Co2Ni2RuSi10 [R3m], at 4.5 GPa by GFN1-xTB (tight binding) → volume 14.2 Å³/atom
O8Si2SnZr [Pm] by rigid-ion Morse (force field) → volume 17.1 Å³/atom
CGe3Si3Sn [Cm], biaxially strained by -1.5% in the (001) plane by DFT-PBEsol → volume 19.3 Å³/atom
BaZn2As2 [Pnma], +3% uniaxial strain along [100] by DFT (LDA) → volume 22.0 Å³/atom; vs observed: unstrained BaZn2As2 (Pnma): volume 23.19 Å³/atom (diffraction)
B4N3P [Cm], biaxially strained by -0.75% in the (001) plane by DFT-r2SCAN → volume 7.3 Å³/atom
B1 scandium nitride, at 15 GPa by PET-OMAD-S (machine-learned potential) → volume 10.4 Å³/atom; vs observed: ScN (Fm-3m) at ambient pressure: volume 11.39 Å³/atom (diffraction)
Co7CuNb4 [P2/m] by DFT-PBEsol → volume 12.4 Å³/atom
MoS4Ta [Cm], biaxially strained by -0.75% in the (100) plane by PBE+D3(BJ) → volume 17.6 Å³/atom
Al3PAsSb [Cm] by PBE+D3(BJ) → volume 24.1 Å³/atom
NbO8Ti2W [Immm], +4.5% uniaxial strain parallel to [100] by DFT-r2SCAN → volume 11.2 Å³/atom
TiMoN2 [P3m1] by PET-MAD-S 1.6 (machine-learned potential) → volume 9.9 Å³/atom
B1 scandium arsenide by DFT-PBEsol → volume 19.8 Å³/atom; vs observed: volume 20.39 Å³/atom (diffraction)
Al4PAs2Sb [Pm], +1.6% uniaxial strain along [001] by DFT (LDA) → volume 23.3 Å³/atom
Zr2CN [P-3m1] by DFT-PBE → volume 12.6 Å³/atom
MoSi6W2 [C2/m], biaxially strained by +1% in the (001) plane by MACE-MPA-0 (machine-learned potential) → volume 13.7 Å³/atom
Hf3S5Se3Zr [Cm], biaxially strained by -1% in the (100) plane by PET-OMat-S+D3(BJ) (machine-learned potential) → volume 22.4 Å³/atom